1. ReCrO<sub>4</sub> in C2/m, #12: PBE+U lattice parameter along the a axis 9.418 angstrom, lattice constant b 5.765 angstrom, unit cell dimension c 4.756 angstrom, lattice angle β of the conventional cell 92.30 deg [expt.: a = 9.339, b = 5.687, c = 4.624 Å (powder diffraction, on the paper's own axes)]